When SbSBr in Pnma (+1.2% biaxial strain in the (100) plane) is calculated with PBE0@PBE, the calculated bandgap is 2.90 eV. Experimentally, unstrained SbSBr (Pnma) has a band gap of 2.22 eV.
When perovskite-type Sc3BIn is calculated with MACE-MPA-0 (machine-learned potential), the compression modulus is 69 GPa.
When Cu2BiS3 in P2_1/c (+0.75% uniaxial strain along [100]) is calculated with GGA-PBEsol, the lattice constant a is 6.864 Å, the lattice parameter b is 6.558 Å, the cell length c is 12.85 Å, the theoretical density is 5.693 g/cm3, the average nearest-neighbor distance is 2.263 Å and the minimum first-shell coordination distance d_min of S is 2.120 Å.
When LaAl4 in I4/mmm is calculated with revPBE, the lowest optical phonon frequency at Γ (imaginary shown as negative) is 111.0 cm-1.
We ran PET-OMat-S (machine-learned potential) on Mg3ZnO4 in Pm-3m (-1.5% uniaxial strain along [111]) and found that its atomic volume is 9.7 Å³ per atom.
We ran DFT-LDA on AlBP2 in Pm (+1% uniaxial strain along [001]) and found that its hole effective mass mh* harmonically averaged over directions is 0.357 m₀.
When a nanosheet of SnPtS2Te2 is calculated with HSE (remark: doubtful), the electron affinity χ is 4.11 eV.
We ran PBE+D3(BJ) on HfTiSe4 in P-3m1 (on the lattice of HfTiS4) and found that its DOS within ~0.2 eV of EF is 0.245 states/eV per atom, its GH is 46.15 GPa, its VRH Young's modulus is 114.8 GPa, its second-order elastic constant C11 is 145.3 GPa, its second-order elastic constant C12 is 36.40 GPa and its second-order elastic constant C13 is 42.67 GPa.
We ran RPBE on WMo3Se4Te4 in P3m1 (remark: doubtful: it includes the strain energy of another functional's geometry) and found that its heat of formation is -0.28 eV per atom.
We ran HSE on Cd4Se3Te in P3m1 and found that its calculated minimum direct band gap is 1.060 eV.
We ran LAK on Sr2FeCoO6 in P4/mmm and found that its DOS within ~0.2 eV of EF is 0.282 states/eV per atom, its spin polarization near the Fermi level is -39.19 % and its maximum local spin moment is 3.275 Bohr magnetons.
When strontium disulfide (SrS2) in I4/mmm is calculated with rSCAN, the effective mass of electrons is 1.03 m₀.
We ran PET-OMat-S (machine-learned potential) on Ta3Nb2C5 in R-3m (+2% uniaxial strain along [11-20]) and found that its E(ε) − E(0) is 5.290 meV per atom and its σ (uniaxial, tension positive) is 7.445 GPa.
We ran PBE+D3(BJ) on AlB3N4 in Imm2 (at 1.5 GPa) and found that its distance from Al to its farthest first-shell neighbor is 1.693 Å and its volume change is -4.378 %.
We ran GGA-PBE on Mg2Pb2TeSe3 in R3m and found that its atomic volume is 36.1 Å³ per atom.
We ran rev-vdW-DF2 on 2H-WSSe in P63mc (+1% biaxial strain in the (0001) plane) and found that its lowest optical phonon frequency at Γ (imaginary shown as negative) is 24.06 cm-1.